We ran optB86b-vdW on CuBiH$_{4}$ (Cmmm) (under 4 GPa) and found that its Fermi-level density of states is 0.220 states/eV per atom.
In the lab, CdO (Fm-3m) shows a volume of 12.94 Å³/atom (diffraction). We ran DFT (PBE) on CdO (F$\bar{4}$3m) and found that its average volume per atom is 17.1 Å³/atom.